DFT results

| Formula | Symmetry | Case | Functional | Remark | Volume per atom [Å^3/atom] | measured |
|---|---|---|---|---|---|---|
| PbSn2Mg2Te5 | I4mm | uniaxial [110] strain of +2% | DFT (r2SCAN) | - | 31 | - |
| LuGaO3 | P63/mmc | - | DFT (r2SCAN) | - | 12 | - |
| Cr2TaMoC4 | Pmm2 | Pmm2-ordered, unlike-pair fraction 44% | DFT (r2SCAN) | - | 10 | - |
| MnFe2PdNi2 | P4mm | - | hybrid DFT (HSE06) | doubtful: it relaxed to a cell whose proportions differ from the given one's by over 8% | 13 | - |
| SrTa2O6 | P4/mmm | under biaxial strain of +2% in the (001) plane | TPSS | - | 14 | unstrained SrTa2O6 (Pnma): volume 13.12 Å³/atom (diffraction) |
| ScGa2 | P6/mmm | - | DFT-LDA | - | 17 | ScGa2 (Imma): volume 18.06 Å³/atom (diffraction) |
| PdSnSe4 | P21/c | - | r2SCAN+rVV10 | - | 24 | - |
| In2NiAu3Sn3 | P3m1 | - | PET-OMat-S (machine-learned potential) | - | 23 | - |
| ScHfP2 | P4/mmm | - | DFT (PBEsol) | - | 18 | - |
| SrCuMnGe2 | I-4m2 | uniaxial [001] strain of +3% | DFT-LDA | - | 18 | - |
| YSb2O4Cl | P4/mmm | - | DFT (r2SCAN) | - | 16 | - |
| Ta4C3P | R-3m | - | hybrid DFT (HSE06) | - | 12 | - |
| RaSnF6 | R-3 | - | r2SCANh | - | 15 | - |
| Ba2NbIrO6 | Fm-3m | - | DFT (PBEsol) | - | 13 | - |
| Zr4NbN5 | R-3m | - | DFT (r2SCAN) | - | 12 | - |
| Cu3Bi | P63/mmc | - | DFT (PBEsol) | - | 16 | - |